crystal & symmetry & case & method & remark & result & experiment \\
\hline
AlGaAs2 & F-43m & - & PBE+D3(BJ) & doubtful: it includes the strain energy of another functional's geometry & energy relative to the ordered P$\bar{4}$m2 structure -0.690 meV atom⁻¹ & - \\
Ge1 Pb2 Sn1 & P3m1, No. 156 & - & DFT-PBE & - & ΔE$_f$ 0.2 eV/atom & - \\
Mo1 O8 Pb2 W1 & I$\bar{4}$, No. 82 & - & GLLB-SC & - & CBM effective mass 1.63 m_e & - \\
GeSSe & P-3m1 & - & r2SCAN+rVV10 & - & ΔE$_f$ -0.2 eV/atom & - \\
Hf1 Si4 Ta1 Ti2 & Pmmm, No. 47 & - & rev-vdW-DF2 & - & volume 16 Å^3/atom & - \\
As4 Cs1 Fe4 Rb1 & C2/m, No. 12 & nonmagnetic calculation & DFT-PBEsol & - & calculated energy gap 0.0 eV & - \\
S & P3$_2$21, No. 154 & +0.75% isotropic strain within the (0001) plane & PET-OMAD-S+D3(BJ) (machine-learned potential) & - & volume 21 Å^3/atom & unstrained S (Fddd): volume 25.78 Å³/atom (diffraction) \\
Ga2Al4NAs5 & P3m1 & - & PET-OMat-S (machine-learned potential) & - & wavenumber of the lowest-lying optical phonon at the Brillouin zone centre (negative if imaginary) 32.04 1/cm & - \\
Li2 Nb1 O6 Ta1 & C2, No. 5 & uniaxial strain ε = +1.5% along [010] & revPBE & doubtful & CBM effective mass 3.78 m_e & - \\
Nb2Cr2CN & P4mm & +1.5% uniaxial strain along [100] & DFT-PBE & - & volume 11 Å^3/atom & - \\
4H-SiC & P6$_3$mc, No. 186 & +1.2% isotropic strain within the (0001) plane & DFT-PBE & - & unit-cell edge length a 3.130 angstrom; lattice parameter c 10.10 angstrom; calculated density 3.107 g/cc; average nearest-neighbor distance ⟨d$_{NN}$⟩ 1.903 angstrom; shortest center-to-vertex distance in the C coordination polyhedron 1.900 angstrom; maximum first-shell bond length around carbon 1.912 angstrom & unstrained SiC (4H, P63mc): a = 3.08 Å (may contain about 1 at% Al, X-ray diffraction), density 3.2 g/cm³ \\
Al1 O3 Sc1 & C2/m, No. 12 & uniaxial strain ε = -3% along [010] & WC & - & calculated minimum vertical band gap 3.813 eV & - \\
Br2 Fe1 Ni1 P2 & Pm, No. 6 & - & PET-OMat-S (machine-learned potential) & - & volume 18 Å^3/atom & - \\
Co1 Hf2 Mn1 & I4mm, No. 107 & - & DFT-PBEsol & - & relative energy vs. the P4/mmm ordering with 33% heteroatomic pairs 11.80 meV atom⁻¹ & - \\
Pd2 Pr2 Sn1 & P4/mbm, No. 127 & lattice parameters set to Pr$_2$SnGe$_2$ values & DFT-PBEsol & - & average nearest-neighbor distance ⟨d$_{NN}$⟩ 2.853 angstrom; mean first-shell distance ⟨R⟩ for the Pd site 2.739 angstrom & - \\
Li13Sn5 & P-3m1 & -0.8% uniaxial strain along [1-100] & DFT-r2SCAN & - & volume 18 Å^3/atom & unstrained Li13Sn5 (P-3m1): volume 18.20 Å³/atom (diffraction) \\
Ge3 Se3 Sn1 Te1 & Pm, No. 6 & under +5.4% shear between [100] and [010] & SCAN & - & calculated minimum vertical band gap 0.475 eV & - \\
Au1 H3 Sr1 & Pm$\bar{3}$m, No. 221 & - & rVV10 & - & D(E) averaged from about 0.2 eV below to about 0.2 eV above E$_F$ 0.142 states/eV per atom & - \\
LaAlTa2O8 & C2 & +2% biaxial strain in the (100) plane & DFT-r2SCAN & doubtful & directionally averaged hole effective mass (harmonic mean) 2.984 m_e & - \\
BaAg2S2 & P-3m1 & - & DFT-PBE & - & ΔE$_f$ -0.9 eV/atom & - \\
Mg2CdZn2O5 & R3m & +1.5% uniaxial strain along [0001] & DFT-r2SCAN & - & average lateral strain -0.432 % & - \\
S6 Sn2 Zr1 & - & 2D slab, lattice parameters set to TiSn$_2$S$_6$ values & HSE03 & - & calculated energy gap 1.5 eV & - \\
rock-salt ZrN & Fm$\bar{3}$m, No. 225 & - & DFT-PBEsol & - & stiffness matrix element C44 122.4 GPa; Hill-averaged Poisson ratio 0.255; longitudinal sound velocity v$_l$ (polycrystalline) 8.125 km/s; transverse acoustic velocity v$_T$ in polycrystalline form 4.660 km/s; elastic Debye temperature θ$_D$ 675.0 K & C44 138 GPa (rock salt), Poisson's ratio 0.25, Debye temperature 515 K (B1, calorimetric, computed per mole of metal atoms only, low-temperature specific heat) \\
Al3 As2 P1 & Imm2, No. 44 & - & DFT-PBEsol & - & wavenumber of the lowest-lying optical phonon at the Brillouin zone centre (negative if imaginary) 91.88 1/cm; average electronic part of the relative permittivity 9.140; long-wavelength refractive index n$_∞$ averaged over polarisation directions 3.023 & - \\